DFT-PBEsol run on ordered Cd₀.₅Zn₀.₅Se (P4̄m2, #115) finished: volume = 25.0 Å³ per atom
PET-MAD-S 1.6 (machine-learned potential) run on Ga2CS (R-3m) finished: volume = 13.1 Å³ per atom
DFT-r2SCAN run on ZrTaC₂ (P4/mmm, #123) finished: volume = 12.0 Å³ per atom
DFT-PBE run on BaTiO3 (Amm2), +1.2% biaxial strain in the (100) plane finished: volume = 13.7 Å³ per atom [experimental value: unstrained BaTiO3 (Amm2): volume 12.85 Å³/atom (diffraction)]
SevenNet-0+D3(BJ) (machine-learned potential) run on In₂Ga₃AlP₆ (P3m1, #156) finished: volume = 21.9 Å³ per atom
LAK run on ordered PbZr₀.₅Hf₀.₅O₃ (Pmm2, #25) finished: volume = 14.8 Å³ per atom
DFT-PBE run on CuPt-ordered In₀.₅Ga₀.₅P (R3m, #160), -2% biaxial strain in the (0001) plane finished: volume = 22.9 Å³ per atom
DFT-PBE run on Ba2SrTi3O9 (P-3m1), -3% uniaxial strain along [11-20] finished: volume = 12.6 Å³ per atom
PET-MAD-S 1.6 (machine-learned potential) run on Zn₆S₅Se (P3m1, #156) finished: volume = 20.1 Å³ per atom
DFT-PBEsol run on AlBNP (R3m, #160) finished: volume = 11.4 Å³ per atom
PET-OMat-S (machine-learned potential) run on manganese(II) sulfide (R3̄m, #166) finished: volume = 15.4 Å³ per atom [experimental value: MnS (F-43m): volume 21.95 Å³/atom (diffraction)]
MACE-MPA-0 (machine-learned potential) run on PbZnSeTe (R3m, #160) finished: volume = 34.5 Å³ per atom